D022 niobium trialuminide [I4/mmm] (+0.75% shear deformation between [110] and [001]) was studied in DFT (PBEsol), where its N(E) within ~0.2 eV of E_F equals 0.133 states/eV per atom, its strain energy equals 0.300 meV/atom and its shear stress equals 0.821 GPa.
tetragonal perovskite SRO [I4/mcm] (under uniaxial strain of +1% in the [001] direction) was studied in DFT (PBE), where its N(E) within ~0.2 eV of E_F equals 0.440 states/eV per atom, its degree of spin polarisation around E_F equals -33.63 %, its highest spin moment of any atom equals 1.303 μB, its strain energy equals 0.854 meV/atom and its σ (uniaxial, tension positive) equals 2.124 GPa. As measured, unstrained SrRuO3 (Pnma) has an ordered moment of 1.4 μB (for Ru, neutron powder diffraction).
Within DFT (PBE), TaW2Mo [P2/m] (under uniaxial strain of -1% in the [010] direction) is found to have a N(E) within ~0.2 eV of E_F of 0.381 states/eV per atom, an average band velocity magnitude at E_F of 7.493 10⁵ m/s, a strain energy of 1.503 meV/atom and a σ (uniaxial, tension positive) of -2.989 GPa.
Within DFT (PBE), CoPtCu6 [P-6m2] (+0.75% biaxial strain in the (0001) plane) is found to have a N(E) within ~0.2 eV of E_F of 0.823 states/eV per atom, a degree of spin polarisation around E_F of -61.75 %, a highest spin moment of any atom of 1.587 μB, a strain energy of 1.114 meV/atom and an average in-plane stress (σ_xx + σ_yy)/2 (tensile > 0) of 2.129 GPa.
Within PBE+D3(BJ), TaPtAs2Br2 [Pm] (-0.5% uniaxial strain along [010]) is found to have a N(E) within ~0.2 eV of E_F of 0.359 states/eV per atom.
Within DFT (PBE), CoNi2Si6 [P-3m1] (biaxial ε_∥ = +1.5%, (0001) plane) is found to have a N(E) within ~0.2 eV of E_F of 0.213 states/eV per atom and an average in-plane stress (σ_xx + σ_yy)/2 (tensile > 0) of 4.832 GPa.
Within DFT (r2SCAN), Ga2TeS [P4/mmm] is found to have a N(E) within ~0.2 eV of E_F of 0.301 states/eV per atom and an average band velocity magnitude at E_F of 9.743 10⁵ m/s.
Within DFT (r2SCAN), HfZrTi2NbN5 [Imm2] (under uniaxial strain of +2% in the [010] direction) is found to have a N(E) within ~0.2 eV of E_F of 0.403 states/eV per atom, a strain energy of 6.855 meV/atom and a σ (uniaxial, tension positive) of 10.30 GPa.